First-principles data

When hexagonal GaP is calculated with PBEsol, the volume per atom is 20.6 Å³ per atom. In experiments on GaP (F-43m), the volume is 20.24 Å³/atom (diffraction).

We ran MACE-MPA-0 (machine-learned potential) on delafossite CoPdO₂ (R3̄m, no. 166) and found that its volume per atom is 11.0 Å³ per atom.

When orthorhombic Zr₂TiHfS₈ (C222, no. 21) is calculated with GFN1-xTB (tight binding), the volume per atom is 23.2 Å³ per atom.

When monoclinic PtZrS₂Se₂ (P2/m, no. 10) is calculated with PBE+D3(BJ), the volume per atom is 21.2 Å³ per atom.